orthorhombic InCuCoGd6 in Immm / r2SCAN / mean atomic volume 27.0 Å³/atom
cubic caesium lithium molybdate (CsLiMoO4) in F-43m / r2SCAN / density ρ 3.19 g/cc / decomposition energy ΔEd (compound minus competing phases) 75 meV/atom / cohesive energy 5.00 eV/atom
Cs3Fe2Cl9 in C2/m / r2SCAN+U+rVV10 / net magnetic moment μ 0.00 Bohr magnetons per atom
hexagonal NiPaSi in P-6m2 / r2SCAN / formation energy per atom -0.71 eV/atom
tetragonal TaBaO2F3 in P4/nmm / r2SCAN / calculated minimum vertical gap between the valence and conduction bands 3.56 eV
Rb3(OH)3·2H2O in Pm / r2SCAN+rVV10 / mean atomic volume 12.1 Å³/atom
Mg3Cd5B4 in P-6m2 / r2SCAN / mean atomic volume 15.2 Å³/atom
orthorhombic Co2Sr2O5 in Cmmm / r2SCAN+U / largest atom-resolved magnetic moment 2.75 Bohr magnetons / magnetization 0.00 T; vs experiment: SrCoO2.5 (Ima2): ordered moment = 3.12 μB (for Co, give or take 0.13, the larger of two, on the octahedral site, at 10 K, by neutron diffraction, on a powder)
orthorhombic InLi2RbBr4 in Amm2 / HSE06 / calculated electronic band gap 4.20 eV
Mn2TiO5 in Cc / r2SCAN+U / mean atomic volume 10.5 Å³/atom
tetragonal ReCrNiO6 in P-421m / r2SCAN+U / density ρ 6.99 g/cc
triclinic NbSe2Br2 in P-1 / PBE / mean atomic volume 31.0 Å³/atom; vs experiment: volume = 26.08 Å³/atom (293 K, diffraction)
orthorhombic Os2SrO6 in Amm2 / r2SCAN / mean atomic volume 13.3 Å³/atom
monoclinic ZrCrNaF7 in C2/m / r2SCAN+U / mean atomic volume 13.8 Å³/atom
tetragonal CrCs4P3 in I4/m / r2SCAN+rVV10 / density ρ 4.09 g/cc / cohesive energy 2.65 eV/atom / density of states at the Fermi level 0.539 per eV per atom
tetragonal Mn5H2F8 in I41md / r2SCAN+U / density ρ 3.73 g/cc / decomposition energy ΔEd (compound minus competing phases) 33 meV/atom